Computed values

* rhombohedral perovskite lanthanum aluminum oxide: DFT (PBE) V/N 11.2 A^3/atom [expt.: volume 11.05 Å³/atom (diffraction)]
* AuPdIn (space group P63/mmc): DFT (PBEsol) V/N 17.2 A^3/atom